formula	space group	case	lab value	functional	result
monoclinic AlInScN3	P2/m	point defect Sn_Al, on 1 of 4 sublattice sites	-	HSE06	computed largest E_g near the Fermi energy 1.174 eV; computed HOMO-LUMO gap 0.000 eV
HgZn3Te4	Pmm2	Bi substituting for Zn (site 1 of 2), 1 in 12	-	SOGGA	computed largest E_g near the Fermi energy 0.634 eV; computed HOMO-LUMO gap 0.000 eV
tetragonal potassium tetrafluoroargentate (KAgF4)	I4/mcm	point defect Au_Ag, on 1 of 4 sublattice sites	-	DD-RSH-CAM	computed largest E_g near the Fermi energy 7.648 eV; computed HOMO-LUMO gap 7.648 eV
rhombohedral KNbO3	R3m	Ag substituting for Nb, 1 in 7	-	HSE06	computed largest E_g near the Fermi energy 1.957 eV; computed HOMO-LUMO gap 1.425 eV
monoclinic Ti5Li4O12	C2/c	-	Ti5Li4O12 (alloy, Fd-3m): band gap 3.14 eV (film, 295 K, spectroscopic ellipsometry)	DD-r2SCANH	computed largest E_g near the Fermi energy 5.171 eV; computed HOMO-LUMO gap 5.171 eV
NaCuHf2Se5	P21/m	Mg substituting for Cu, 1 in 4	-	r2SCAN	computed largest E_g near the Fermi energy 0.915 eV; computed HOMO-LUMO gap 0.000 eV
triclinic TaY3O7	P-1	point defect P_O (site 1 of 7), on 1 of 28 sublattice sites	-	HSE06	computed largest E_g near the Fermi energy 1.747 eV; computed HOMO-LUMO gap 1.747 eV; total magnetic moment per cell 1 Bohr magnetons; maximum atom-resolved spin moment 0.493 Bohr magnetons
triclinic Ti2Hf2Pb4SeO11	P1	two dopants in close proximity	-	DD-r2SCANH	computed largest E_g near the Fermi energy 3.657 eV; computed HOMO-LUMO gap 3.657 eV
orthorhombic Ga2GeO5	Pnnm	point defect S_O (site 2 of 4), on 1 of 20 sublattice sites	-	PBEsol	computed largest E_g near the Fermi energy 2.030 eV; computed HOMO-LUMO gap 2.030 eV
orthorhombic SrSb2Se4	Fdd2	neutral point defect V_Sr, calculated in a cell of 28 atoms	-	HSE06	computed largest E_g near the Fermi energy 1.501 eV; computed HOMO-LUMO gap 0.000 eV
orthorhombic zinc metasilicate (ZnSiO3)	Ibam	point defect As_Si, on 1 of 8 sublattice sites	-	HSE06	computed largest E_g near the Fermi energy 2.196 eV; computed HOMO-LUMO gap 2.196 eV; total magnetic moment per cell 1 Bohr magnetons; maximum atom-resolved spin moment 0.201 Bohr magnetons
CaSiN2	I-42d	Ge substituting for Si, 1 in 16	undoped CaSiN2 (Pbca): optical gap 4.5 eV (at an unstated temperature, by diffuse reflectance)	HSE06	computed largest E_g near the Fermi energy 5.384 eV; computed HOMO-LUMO gap 5.384 eV
zircon gadolinium orthovanadate	-	point defect Pt_V, on 1 of 6 sublattice sites	-	PBEsol	computed largest E_g near the Fermi energy 0.701 eV; computed HOMO-LUMO gap 0.399 eV
tetragonal Ga4InP5	I-4	point defect Sn_Ga, on 1 of 12 sublattice sites	-	HSE06	computed largest E_g near the Fermi energy 1.979 eV; computed HOMO-LUMO gap 0.000 eV
PbSiO3	P2/c	neutral Pb vacancy (site 1 of 3), 60-atom cell	-	rSCAN	computed largest E_g near the Fermi energy 2.981 eV; computed HOMO-LUMO gap 0.416 eV
orthorhombic Ga6PAs5	Pmm2	point defect In_Ga (site 1 of 4), on 1 of 24 sublattice sites	-	r2SCAN0	computed largest E_g near the Fermi energy 2.267 eV; computed HOMO-LUMO gap 2.267 eV